| compound | symmetry | system | theory | remark | result | measured |
|---|---|---|---|---|---|---|
| Nb₃Te₄ | P6₃/m | - | r²SCAN+rVV10+SOC | - | density of electronic states g(E) within roughly 0.4 eV on either side of the Fermi level 0.412 states/eV per atom | - |
| Au4Ag4GaSn15 | P1 | - | MS-B86bl | - | density of electronic states g(E) within roughly 0.4 eV on either side of the Fermi level 0.425 states/eV per atom | - |
| trichromium dicarbide (Cr₃C₂) | Cmcm | - | TM | - | density of electronic states g(E) within roughly 0.4 eV on either side of the Fermi level 0.789 states/eV per atom | - |
| Lu₃NiGa₂In₂Ge | Amm2 | - | DFT-r2SCAN | - | density of electronic states g(E) within roughly 0.4 eV on either side of the Fermi level 0.368 states/eV per atom; energy of mixing ΔE_mix (reference states: Lu₃NiGa₂Ge₃ and Lu₃NiGa₂In₃, both in space group P-62m) 10.96 meV per atom | - |
| Sc₃GeS₂ | P-3m1 | - | DFT-r2SCAN | - | density of electronic states g(E) within roughly 0.4 eV on either side of the Fermi level 0.389 states/eV per atom | - |
| Sr₃YPd₈ | Cm | neutral Pd vacancy defect (site 3 of 4), periodic cell with 36 atoms | rev-vdW-DF2 | - | density of electronic states g(E) within roughly 0.4 eV on either side of the Fermi level 0.524 states/eV per atom | - |
| Ta₂CrCo₃ | R-3m | - | DFT-HSE06 | - | density of electronic states g(E) within roughly 0.4 eV on either side of the Fermi level 0.554 states/eV per atom | - |
| IrPtCuAl | F-43m | neutral Pt vacancy defect, periodic cell with 32 atoms | DFT-r2SCAN | - | density of electronic states g(E) within roughly 0.4 eV on either side of the Fermi level 0.428 states/eV per atom | - |
| CrWN₂ | Pmm2 | -1.6% biaxial epitaxial strain on (001), i.e. {10-10} referred to the hexagonal parent cell | DFT-PBEsol | - | density of electronic states g(E) within roughly 0.4 eV on either side of the Fermi level 0.613 states/eV per atom | - |
| Ta3Nb2C5 | Immm | neutral Ta vacancy (site 1 of 2), 50-atom cell | HISS | - | density of electronic states g(E) within roughly 0.4 eV on either side of the Fermi level 0.231 states/eV per atom | - |
| ZrTaSe₂Te₂ | P-3m1 | neutral Ta on the Te site, periodic cell with 24 atoms | HISS | - | density of electronic states g(E) within roughly 0.4 eV on either side of the Fermi level 0.324 states/eV per atom | - |
| La₂Cu₂O₅ | Pbam | Ba-on-La substitution, 1 out of 8 | r²SCAN+SOC | - | density of electronic states g(E) within roughly 0.4 eV on either side of the Fermi level 0.229 states/eV per atom | - |
| Pd₃In₇ | Im-3m | Pt-on-Pd substitution, 1 out of 12 | r²SCAN+rVV10 | - | density of electronic states g(E) within roughly 0.4 eV on either side of the Fermi level 0.212 states/eV per atom | - |
| PtCoO₂ | R-3m | Ca-on-Pt substitution, 14.3% Ca substitution | DFT-PBEsol | - | density of electronic states g(E) within roughly 0.4 eV on either side of the Fermi level 0.234 states/eV per atom | - |
| fct iron platinum | - | - | r²SCAN+rVV10 | - | density of electronic states g(E) within roughly 0.4 eV on either side of the Fermi level 0.608 states/eV per atom; spin polarisation of the electronic states near the Fermi level -54.83 %; largest local magnetic moment (spin contribution) 3.283 Bohr magnetons | ordered moment 2.8 μB (for Fe, by neutron diffraction, on a bulk sample) |
| Y₂Ni₂Te | P-6m2 | neutral Te vacancy defect, periodic cell with 35 atoms | DFT-r2SCAN | - | density of electronic states g(E) within roughly 0.4 eV on either side of the Fermi level 0.880 states/eV per atom | - |
| Mg₂Mo₃O₈ | P6₃mc | - | HSEsol | doubtful: the cell's symmetry or starting geometry may have kept it from a lower structure | density of electronic states g(E) within roughly 0.4 eV on either side of the Fermi level 0.000 states/eV per atom | - |
| Pt₂Cu₅Zn | Pbam | - | DFT-PBEsol | - | density of electronic states g(E) within roughly 0.4 eV on either side of the Fermi level 0.263 states/eV per atom | - |
| V₈Ga₂C₃N₃ | P-3m1 | B-on-C substitution (site 1 of 2), 11.1% B substitution | DFT (LDA) | - | density of electronic states g(E) within roughly 0.4 eV on either side of the Fermi level 0.623 states/eV per atom | - |
| C15 TaCo2 | Fd-3m | - | DFT-PBEsol | - | density of electronic states g(E) within roughly 0.4 eV on either side of the Fermi level 1.396 states/eV per atom; spin polarisation of the electronic states near the Fermi level -10.28 %; largest local magnetic moment (spin contribution) 0.300 Bohr magnetons | - |
| BaMnRhP2 | I-4m2 | neutral P-on-Mn antisite, 25-atom cell | DFT-HSE06 | - | density of electronic states g(E) within roughly 0.4 eV on either side of the Fermi level 0.361 states/eV per atom | - |
| YCo4Ni8 | C2/m | - | BEEF-vdW | - | density of electronic states g(E) within roughly 0.4 eV on either side of the Fermi level 1.378 states/eV per atom; spin polarisation of the electronic states near the Fermi level -67.95 %; largest local magnetic moment (spin contribution) 1.589 Bohr magnetons | - |
| Pd₆NiAg | P4/mmm | - | TM | - | density of electronic states g(E) within roughly 0.4 eV on either side of the Fermi level 1.208 states/eV per atom; spin polarisation of the electronic states near the Fermi level -33.16 %; largest local magnetic moment (spin contribution) 0.988 Bohr magnetons | - |
| PdAu₆ | P4/mmm | - | rev-vdW-DF2 | - | density of electronic states g(E) within roughly 0.4 eV on either side of the Fermi level 0.305 states/eV per atom | - |